{"formula": "SrCuAsF", "sg": "#129", "xc": "PBEsol+U", "mean density of states in a window of roughly ±0.2 eV centred on E_F [states/eV per atom]": 0.363}
{"formula": "Sc3Ni2Zn", "sg": "#123", "xc": "DFT (PBEsol)", "mass density [g/cc]": 5.446, "mean NN distance [Å]": 2.731, "a-axis lattice constant [Å]": 3.180, "c [Å]": 9.578, "mean bond length between the Ni site and its 8 nearest neighbours [Å]": 2.715}
{"formula": "CoNi2Zn", "sg": "#123", "xc": "DFT (PBEsol)", "heat of formation [eV atom⁻¹]": -0.10}
{"formula": "ZnY2Cu2", "sg": "#127", "xc": "HSE06 hybrid DFT", "remark": "doubtful: it includes the strain energy of another functional's geometry", "heat of formation [eV atom⁻¹]": -0.27}
{"formula": "VCoSi", "sg": "#216", "xc": "WC", "electron effective mass m* [m0]": 0.34}
{"formula": "B2NSb", "case": "sheet, +1.5% biaxial strain in its plane", "xc": "PET-MAD-S 1.6 (machine-learned potential)", "lowest optical phonon frequency at Γ (imaginary shown as negative) [1/cm]": 139.1}
{"formula": "Si2H7NS", "sg": "#9", "xc": "G0W0+BSE", "lowest direct exciton binding energy [eV]": 0.678, "energy of the lowest optically active exciton [eV]": 4.662, "n(589 nm) with excitonic effects": 1.904}
{"formula": "Br", "sg": "C2/m", "case": "at 6 GPa", "xc": "PET-OMat-S+D3(BJ) (machine-learned potential)", "average volume per atom [Å^3/atom]": 24.9, "experiment": "Br (Cmce) at ambient pressure: volume = 33.99 Å³/atom (250 K, diffraction)"}
{"formula": "Mg2Ga2O2Se3", "sg": "#164", "xc": "rev-vdW-DF2", "lowest optical phonon frequency at Γ (imaginary shown as negative) [1/cm]": 34.29}
{"formula": "Rh2AgGe", "sg": "#225", "xc": "r2SCAN meta-GGA", "average volume per atom [Å^3/atom]": 14.5}
{"formula": "Ga2AlN2As", "sg": "#44", "xc": "DFT (PBEsol)", "calculated E_gap [eV]": 0.00}
{"formula": "MnFe2Ni", "sg": "#123", "case": "+1.6% (001) biaxial strain", "xc": "HSE12s", "mean density of states in a window of roughly ±0.2 eV centred on E_F [states/eV per atom]": 0.335, "spin polarization near the Fermi level [%]": -48.37, "highest spin magnetic moment among all atomic sites [μB]": 3.640}
{"formula": "B2 strontium monoxide", "case": "under 15 GPa", "xc": "r2SCAN meta-GGA", "average volume per atom [Å^3/atom]": 13.4, "experiment": "SrO (Fm-3m) at ambient pressure: volume = 17.19 Å³/atom (298 K, diffraction)"}
{"formula": "CdZn5SSe5", "sg": "#156", "case": "-1.6% strain applied along the [11-20] axis", "xc": "HSE06 hybrid DFT", "calculated lowest direct band-gap energy E_dir [eV]": 2.249}
{"formula": "Ti2Mo8AlNi", "sg": "P-1", "xc": "r2SCAN meta-GGA", "mass density [g/cc]": 8.617, "mean NN distance [Å]": 2.624, "a-axis lattice constant [Å]": 5.053, "b-axis lattice constant [Å]": 6.372, "c [Å]": 6.846, "mean bond length between the Ti site and its 14 nearest neighbours [Å]": 2.902}
{"formula": "LiNa2AgO2", "sg": "#139", "xc": "MACE-MPA-0 (machine-learned potential)", "average volume per atom [Å^3/atom]": 15.6}
{"formula": "CrFe5Al2", "sg": "#139", "case": "-2.4% strain applied along the [001] axis", "xc": "DFT (PBEsol)", "energy relative to the unstrained structure [meV per atom]": 3.959, "uniaxial stress σ (positive in tension) [GPa]": -5.245}
{"formula": "PuTl3", "sg": "Pm-3m", "case": "+4.5% biaxial strain in the (111) plane", "xc": "CHGNet 0.3.0 (machine-learned potential)", "average volume per atom [Å^3/atom]": 29.4}
{"formula": "MgBe3Se4", "sg": "P-43m", "case": "-1.5% biaxial strain in the (001) plane", "xc": "HSE06 hybrid DFT", "electron effective mass m* [m0]": 0.40}
{"formula": "KBrCl6", "sg": "C2/m", "case": "+1.5% shear strain between [100] and [010]", "xc": "r2SCAN meta-GGA", "mean NN distance [Å]": 2.302, "shortest Cl nearest-neighbour distance [Å]": 2.016, "longest Cl–X distance (X = first-shell neighbor) [Å]": 2.401}
{"formula": "KGa6", "sg": "#221", "xc": "HSE06 hybrid DFT", "average volume per atom [Å^3/atom]": 31.5}
{"formula": "HfPt2SSe5", "sg": "#156", "xc": "PET-MAD-S 1.6 (machine-learned potential)", "remark": "doubtful: it includes the strain energy of another functional's geometry", "heat of formation [eV atom⁻¹]": -0.81}
{"formula": "γ-InSe", "sg": "R3m", "case": "+1.2% biaxial strain in the (10-10) plane", "xc": "MACE-MPA-0+D3(BJ) (machine-learned potential)", "energy relative to the unstrained structure [meV per atom]": 1.340, "⟨σ_∥⟩ (tension positive) [GPa]": 0.578}
{"formula": "CrBiSe2", "sg": "R-3m", "case": "on the lattice of CrBiS2", "xc": "r2SCAN meta-GGA", "calculated E_gap [eV]": 0.00}
{"formula": "AgGa", "sg": "Pm-3m", "xc": "rSCAN", "average volume per atom [Å^3/atom]": 17.2, "experiment": "volume = 15.94 Å³/atom (diffraction)"}
{"formula": "Sc3RhCo2", "sg": "I4/mmm", "case": "I4/mmm order with 56% unlike pairs", "xc": "rMS-RPBEl", "spin polarization near the Fermi level [%]": 24.28, "highest spin magnetic moment among all atomic sites [μB]": 0.894}
{"formula": "W3Co4Ag", "sg": "#156", "xc": "DFT (PBEsol)", "average volume per atom [Å^3/atom]": 13.4}
{"formula": "TaCo", "sg": "Pmma", "xc": "v2-sregTM", "mean density of states in a window of roughly ±0.4 eV centred on E_F [states/eV per atom]": 1.054}
{"formula": "CuCoNiSn2", "sg": "P3m1", "xc": "r2SCAN meta-GGA", "heat of formation [eV atom⁻¹]": 0.10}
{"formula": "stannite Cu2CdSiTe4", "sg": "#121", "xc": "HSE12s", "average volume per atom [Å^3/atom]": 28.4}
{"formula": "Ag2Au6GaSb", "sg": "#5", "xc": "PET-OMAD-S (machine-learned potential)", "heat of formation [eV atom⁻¹]": -0.03}
{"formula": "Li2BaSiSe4", "sg": "#121", "xc": "SG4", "average volume per atom [Å^3/atom]": 24.2}